MgPPd3 (010) (P2_1/m, monoclinic), 3.9 Å thick by r²SCAN+rVV10 → computed band gap E_g 0.00 eV
AgAl3Ni (11-20) (R3m, rhombohedral), 8.5 Å thick by GGA-PBEsol → computed band gap E_g 0.00 eV
NiRuSi, (001) thin film, slab thickness of about 10 Å, indexed in the ordered cell, Ni atoms nearest the surface replaced with Ir by HISS → computed band gap E_g 0.00 eV
Al3As2GaP2 (P3m1, trigonal) by HSE → computed band gap E_g 2.04 eV
LaNaO4Ti (100) (P4/nmm, tetragonal), 7.5 Å thick by HSE → computed band gap E_g 4.68 eV
FN2Sr2 (C2/c, monoclinic) by r²SCAN → computed band gap E_g 0.00 eV
ScMnRuSi2 (I-4m2), (100) surface, 7.7 Å film by PBEsol+DMFT → computed band gap E_g 0.00 eV
Sc4PtNi3 (R-3m), (11-20) surface, 11.2 Å film by r²SCAN+rVV10 → computed band gap E_g 0.00 eV
GaTe (R-3m, rhombohedral), isolated sheet, N = 3 layers by HSE06+D3 → computed band gap E_g 1.33 eV; vs expt.: GaTe (C2/m): band gap 1.67 eV (nanostructure, 4 layers, room-temperature photoluminescence peak)
IrLa2 (10-10) (P-3m1, trigonal), 3.6 Å thick by HSE → computed band gap E_g 0.00 eV
Ba2F6Mg (10-10) (P-3m1, trigonal), 19.9 Å thick by HSE12+SOC → computed band gap E_g 7.24 eV
Ga6S6SeTe2 (C2/m, monoclinic) by rev-vdW-DF2 → computed band gap E_g 0.00 eV
Hf2Se8TaTi (P2/m, monoclinic) by LDA → computed band gap E_g 0.00 eV
CaInMg (100) (P4/nmm, tetragonal), 8.9 Å thick by LDA → computed band gap E_g 0.00 eV
Br6NaRb2Rh (P-3m1, trigonal) by mBEEF → computed band gap E_g 2.27 eV
AlGa4PSb4 (11-20) (R3m, rhombohedral), 4.2 Å thick by GGA-PBEsol → computed band gap E_g 1.21 eV